Calculations on tetragonal Rh2CrCa (P4/mmm) (under 12 GPa) with r²SCAN (remark: doubtful) yield a cell volume per atom of 15.1 Å³/atom.

With rVV10, we obtain for CO2 (Pnma) (remark: doubtful: two programs disagree under rVV10) a cell volume per atom of 13.7 Å³/atom. In the lab, CO2 (Pa-3) shows a volume of 14.82 Å³/atom (150 K, diffraction).